Calculated properties

HSE06 run on BaPbC4N4S4 in C2 finished: lattice constant a = 10.51 Å, lattice constant b = 6.602 Å, lattice constant c = 8.535 Å, density = 3.234 g/cm³, mean distance to the nearest neighbour = 1.528 Å, β of the conventional cell = 89.61 °
PBEsol run on Ba1 Cd1 O1 Se1 in P63mc, no. 186 finished: bulk modulus = 51 GPa
rVV10 run on Se2 Te4 Zr3 in P-3m1, no. 164 finished: elastic constant C33 = 43.37 GPa, elastic constant C44 = 13.45 GPa, Poisson's ratio (Hill average) = 0.236
MACE-MPA-0 (machine-learned potential) run on NaCuGaBO4 in I-4 finished: shear modulus (Hill average) = 52.88 GPa, Young's modulus (Hill average) = 137.7 GPa, elastic constant C11 = 206.8 GPa, elastic constant C12 = 76.49 GPa, elastic constant C13 = 96.93 GPa, elastic constant C33 = 119.6 GPa
SOGGA run on CsCl-type AuMg, (001) in-plane biaxial strain of +1.5% finished: volume = 17.2 Å³/atom; vs experiment: unstrained AuMg (Pm-3m): volume = 17.48 Å³/atom (diffraction)
optB88-vdW run on H1 I2 Y1 in P63/mmc, no. 194 finished: mean electron effective mass = 0.77 m_e
HISS run on Ra1 Se1 Sr1 Te1 in R3m, no. 160 finished: calculated band gap = 2.82 eV
LDA run on Fe3 Mn1 in Pm-3m, no. 221 (remark: doubtful) finished: lowest optical phonon at the zone centre (negative if imaginary) = 194.9 cm⁻¹
HISS run on Sn3SiGe in R3m (remark: doubtful: the gap is so narrow that the bands may be inverted) finished: hole mass (harmonic mean over directions) = 0.080 m_e
r2SCAN run on Ag1 As1 Ba1 in P-6m2, no. 187 (remark: doubtful: it includes the strain energy of another functional's geometry) finished: formation energy = -0.90 eV/atom
HISS run on Al1 Ni1 Sc2 in Pmm2, no. 25 finished: lowest optical phonon at the zone centre (negative if imaginary) = 85.19 cm⁻¹
LDA run on Zn2CoNi in C2/m finished: net magnetic moment = 0.32 μB/atom
r2SCAN run on Pb1 Pd5 in C2/m, no. 12 finished: calculated band gap = 0.00 eV
PET-MAD-S 1.6 (machine-learned potential) run on Ag1 Al1 Cl6 Cs1 Fr1 in F-43m, no. 216 finished: bulk modulus = 31 GPa
GFN1-xTB (tight binding) run on h-BN, uniaxial [11-20] strain of -0.5% (remark: without LO-TO splitting) finished: highest zone-center phonon frequency = 1269 cm-1; vs experiment: unstrained BN (hexagonal layered (h-BN), P63/mmc): highest zone-centre phonon = 1365 cm⁻¹ (powder, Raman spectroscopy)
PBEsol run on Ag1 Cd1 Cu1 S3 Se1 Sn1 in P1, no. 1 finished: formation energy = -0.37 eV/atom
HSE06 run on Al4 Sc1 V2 in I4/mmm, no. 139 (remark: without LO-TO splitting) finished: highest zone-center phonon frequency = 400 cm-1
HSE06 run on Y2In2S in R-3m, +2% biaxial strain in the (0001) plane finished: lowest optical phonon at the zone centre (negative if imaginary) = 45.53 cm⁻¹
r²SCAN+D3(BJ)-ATM run on As1 O3 Sc1 in R3m, no. 160 finished: formation energy = -2.56 eV/atom
MACE-MPA-0+D3(BJ) (machine-learned potential) run on thortveitite-type Sc2Ge2O7 in C2/m, no. 12, (100) in-plane biaxial strain of -0.75% finished: volume = 12.5 Å³/atom
GFN1-xTB (tight binding) run on Ge1 Si1 Sn1 in P3m1, no. 156, under biaxial strain of +2% in the (0001) plane, other dimensions fixed finished: energy relative to the unstrained cell = 8.820 meV/atom, mean in-plane stress, positive in tension = 2.583 GPa
r2SCAN run on Hg1 I4 In1 Sn1 Tl1 in Cm, no. 8 finished: mean distance from Tl to its 8 nearest neighbours = 3.580 Å, mean distance from In to its 8 nearest neighbours = 3.522 Å
PET-OMAD-S (machine-learned potential) run on Nb2Mo in I4/mmm finished: volume = 16.7 Å³/atom
LDA run on Au1 Sb2 Sn1 in Cmmm, no. 65 finished: volume = 25.0 Å³/atom